| Crystal | Space group | Case | experimental value | Functional | Remark | Result |
|---|---|---|---|---|---|---|
| Cu3Ni2 | #166 | +2% uniaxial strain along [0001] | - | PBEsol | doubtful | net magnetization 0.0 μB/atom |
| Ca5Ge3H | #140 | +4.5% shear strain between [100] and [001] | - | PBE+D3(BJ) | doubtful | density of states N(E) averaged over approximately EF ± 0.4 eV 0.421 states/eV per atom |
| BInN8Y6 | #12 | - | - | LDA | - | computed bandgap energy 0.5 eV |
| MnO3Ti-II | - | +3% biaxial strain in the (0001) plane, other dimensions held | - | PBE | - | net magnetization 0.0 μB/atom |
| B2 RuTi | - | - | volume 14.42 Å³/atom (diffraction) | PBE | - | volume 15 Å³ per atom |
| bcc Sn | Im-3m | - | - | PBE | doubtful | relative total energy (P63/mmc phase taken as zero) 66.90 meV per atom |
| BN3Sc2 | #12 | - | - | PET-OMAD-S (machine-learned potential) | - | heat of formation -1.0 eV/atom |
| W3Pt2Si4 | C2/m | - | - | PBEsol | - | volume 14 Å³ per atom |
| ScIn3O6 | R3 | +1.5% biaxial strain in the (0001) plane | - | WC | - | computed bandgap energy 1.8 eV |
| CdHgS2 | R3m | -1.2% biaxial strain in the (0001) plane | - | PBE | doubtful: the gap is so narrow that the bands may be crossed or inverted | computed minimum direct energy gap 0.139 eV |
| InN2Sc | #166 | +1% biaxial strain in the (0001) plane | - | PBEsol | - | frequency of the lowest Γ-point optical mode (negative values denote imaginary frequencies) 101.1 cm-1 |
| Si3Sn | #115 | on the lattice of GeSi3 | - | GFN1-xTB (tight binding) | without LO-TO splitting | top zone-centre optical mode 520 cm-1 |
| Na3AlF6 | Fm-3m | - | - | WC | - | effective mass of electrons 0.56 m0 |
| C2N3Nb3Ti2 | #160 | at 6 GPa | - | PBEsol | - | density of states N(E) averaged over approximately EF ± 0.2 eV 0.360 states/eV per atom |
| defect chalcopyrite Ga2Se4Zn | #82 | +2% biaxial strain in the (001) plane | unstrained Ga2Se4Zn (defect chalcopyrite, I-4): band gap 2.2 eV (298 K, approximate) | LDA | - | computed minimum direct energy gap 1.377 eV |
| Co2PI | P-6m2 | at 5 GPa | - | revTPSS | - | density of states N(E) averaged over approximately EF ± 0.2 eV 0.709 states/eV per atom; mean magnitude of the group velocity on the Fermi surface 3.224 10⁵ m/s |
| Al2Ga2InN5 | #160 | -1.6% biaxial strain in the (11-20) plane | - | rSCAN | - | computed minimum direct energy gap 1.416 eV |
| AlLiNbO6Sc | #6 | - | - | PBEsol | - | density 3.653 g/cm3; average nearest-neighbor distance ⟨dNN⟩ 1.882 Å; length of lattice vector a 5.113 Å; b 3.338 Å; c 7.536 Å; lattice angle β of the conventional cell 108.8 deg |
| HfO6Ta2 | #164 | - | - | optB86b-vdW | doubtful: it includes the strain energy of another functional's geometry | heat of formation -3.0 eV/atom |
| NbSnTe4 | #156 | +1.5% biaxial strain in the (0001) plane | - | vdW-DF-cx | - | density of states N(E) averaged over approximately EF ± 0.2 eV 0.861 states/eV per atom |
| CoGeTe2 | #12 | - | - | LDA | - | density 8.036 g/cm3; average nearest-neighbor distance ⟨dNN⟩ 2.638 Å; length of lattice vector a 6.572 Å; b 3.784 Å; c 6.785 Å; lattice angle β of the conventional cell 108.7 deg |
| Al3AsP2 | #164 | +2% biaxial strain in the (0001) plane | - | r²SCAN | - | lattice strain Δd/d0 of the (0001) planes -1.427 % |
| GeSn2N4 | Pm | - | - | MACE-MPA-0 (machine-learned potential) | - | volume 16 Å³ per atom |
| CsI3Pb | #221 | - | - | GW (G0W0 from LDA) | - | computed bandgap energy 1.9 eV |